Simulation summary

Sr2CaMoO6 [Pmmn]
functional: r²SCAN+SOC
r2SCAN-calculated gap including spin-orbit effects: 2.42 eV
experimental value: Sr2CaMoO6 (P21/c): band gap = 2.7 eV (powder, diffuse reflectance)